Simulation summary

According to DFT (r2SCAN), H in an interstitial position in trigonal BeOsSi (#151) has a binding energy of an extra hydrogen atom to the host lattice of -1.70 eV, a relaxation volume Ω_rel of an interstitial hydrogen atom of 3.6 Å3 and a change in total cell magnetisation on addition of one hydrogen atom of 0.00 μ_B. According to DFT (r2SCAN), RbAg2Au3 (P6/mmm) has a net magnetic moment μ of 0.00 μB/atom. At the r²SCAN+rVV10 level, rhombohedral CsSn2CN3H6Br6 (#146) shows a net magnetic moment μ of 0.00 μB/atom. According to DFT (r2SCAN), the (1 0 0) facet of monoclinic Ca7F48GeMg16 (#5) has a surface energy of 0.95 J/m2. According to r²SCAN+rVV10, orthorhombic CdS2 (#61) has a heat of formation of -0.48 eV atom⁻¹. At the DFT (r2SCAN) level, BeAl2Si2O8 (I41/acd) shows a heat of formation of -3.10 eV atom⁻¹. According to r²SCAN+U, the (0 0 1) facet of monoclinic Nb3O26SbTi8 (#10) (on: cation) has an Ead of NH3 on a metal(loid) cation of -1.14 eV. At the DFT (r2SCAN) level, the (1 0 1) facet of monoclinic As16In14LiMgMn (#5) shows a surface energy of 0.59 J/m2. At the DFT (r2SCAN) level, tetragonal GaGe2Lu3Mg2O12 (#88) shows a density of 7.12 g/cc, an energy above the convex hull of competing phases of 38 meV per atom and a cohesion energy of 5.93 eV atom⁻¹. At the DFT (r2SCAN) level, MgCd2ZnTe4 (I-4) shows a shear modulus of elasticity of 16 GPa and a modulus of elasticity in tension of 43 GPa. According to r²SCAN+U, orthorhombic AsO3V (#62) has a shear modulus of elasticity of 84 GPa and a modulus of elasticity in tension of 213 GPa. According to r²SCAN+rVV10, the (010) surface of YB3O6 (C2/c) (remark: perhaps lowered by a distortion) has a surface energy of 0.60 J/m2. At the r²SCAN+rVV10 level, tetragonal Ba2CdO6Te (#87) shows a net magnetic moment μ of 0.00 μB/atom. At the HSE06+D3 level, hexagonal F2Zr (#194) shows a net magnetic moment μ of 0.00 μB/atom. At the DFT (PBEsol) level, hexagonal Ir3P2SiZr3 (#189) shows a cell volume per atom of 15.3 Å³/atom. According to DFT (r2SCAN), hexagonal Ir7Ta (#187) has a density of 21.78 g/cc, an energy above the convex hull of competing phases of 67 meV per atom, a cohesion energy of 7.54 eV atom⁻¹ and a density of states at the Fermi energy of 0.77 per eV per atom. According to DFT (PBEsol), cubic PdSc2Sn (#225) has a K0 of 100 GPa. According to r²SCAN+rVV10, hexagonal ILa (#194) has a cell volume per atom of 32.8 Å³/atom. Experimentally, it has a volume of 32.46 Å³/atom (diffraction). At the DFT (r2SCAN) level, orthorhombic NiSc (#63) shows a K0 of 101 GPa. According to hybrid DFT (HSE06), HfZrO4 (P-1) has a calculated minimum direct energy gap of 6.12 eV. According to DFT (r2SCAN), cubic AlMg6O8 (#225) has a heat of formation of -2.83 eV atom⁻¹. At the r²SCANh level, orthorhombic CuKNaP (#51) shows a net magnetic moment μ of 0.00 μB/atom. At the DFT (r2SCAN) level, Na2Si2O5 (Aem2) shows a K0 of 59 GPa. According to DFT (r2SCAN), tetragonal P14PdTb15 (#87) has a cell volume per atom of 23.2 Å³/atom.